DFT results

Q: What does DFT-r2SCAN give for PtNi2Si4 (R-3m) (at 6 GPa)?
A: The density of states within about 0.2 eV of the Fermi level is 0.247 states/eV per atom.

Q: What does DFT-r2SCAN give for Na3In3Se4S2 (C2/m)?
A: The density is 4.737 g/cm³, the mean distance to the nearest neighbour is 2.764 Å, the lattice constant a is 6.786 Å, the lattice constant b is 11.77 Å, the lattice constant c is 6.963 Å and the β of the conventional cell is 90.17 °.

Task: estimate the optB88-vdW result for wurtzite CdS (P63mc) (+1% uniaxial strain along [0001]).
Answer: volume 25.9 Å³/atom
As measured, unstrained CdS (P63mc) has a volume of 25.12 Å³/atom (diffraction).

Q: What does DFT-r2SCAN give for ordered Mg0.5Zn0.5Sr (No. 225) (cell parameters taken from MgLa2Zn)?
A: The density of states within about 0.2 eV of the Fermi level is 0.644 states/eV per atom, the mean Fermi velocity is 4.973 10⁵ m/s, the Drude plasma energy (mean over directions) is 4.116 eV and the resistivity times mean free path, ρλ (mean over directions) is 16.87 10⁻¹⁶ Ω m².

Q: What does DFT-r2SCAN give for CoAuSn (No. 139)?
A: The lowest optical phonon at the zone centre (negative if imaginary) is 71.90 cm⁻¹.

Q: What does LC-ωPBE give for Ba2Cu2SSe2 (No. 12)?
A: The calculated band gap is 6.55 eV.

Q: What does MACE-MPA-0+D3(BJ) (machine-learned potential) give for LuScGe2O7 (No. 5)?
A: The bulk modulus is 143 GPa.

Task: estimate the PET-OMAD-S (machine-learned potential) result for V8Pd (No. 139) (pressurized to 3 GPa).
Answer: volume 12.9 Å³/atom

Task: estimate the DFT-HSE06 result for BaSr2CaTe4 (Cmmm).
Answer: calculated band gap 2.32 eV

Q: What does mBJ give for ordered Si0.5Sn0.5 (No. 51)?
A: The calculated band gap is 0.19 eV.

Task: estimate the DFT (LDA) result for D03 Fe3Ga (pressurized to 6 GPa).
Answer: volume 10.6 Å³/atom
When Fe3Ga (Pm-3m) at ambient pressure is measured, the volume is 12.45 Å³/atom (diffraction).

Q: What does DFT-HSE06 give for MgHfIrGa (No. 216)?
A: The volume is 16.1 Å³/atom.

Q: What does MS2 give for beta-cristobalite SiO2 (No. 122) (+1.6% biaxial strain in (001), no Poisson relaxation)?
A: The energy relative to the unstrained cell is 1.019 meV/atom and the mean in-plane stress, positive in tension is 0.788 GPa.

Q: What does HISS give for La2GaSi2 (P4/mbm)?
A: The calculated band gap is 0.00 eV.

Q: What does DFT-PBEsol give for Rb2MgCdF6 (Fm-3m) (+0.75% biaxial strain in the (001) plane)?
A: The volume is 15.2 Å³/atom.

Q: What does PET-OMat-S (machine-learned potential) give for LuZr2N3 (No. 164)?
A: The volume is 12.5 Å³/atom.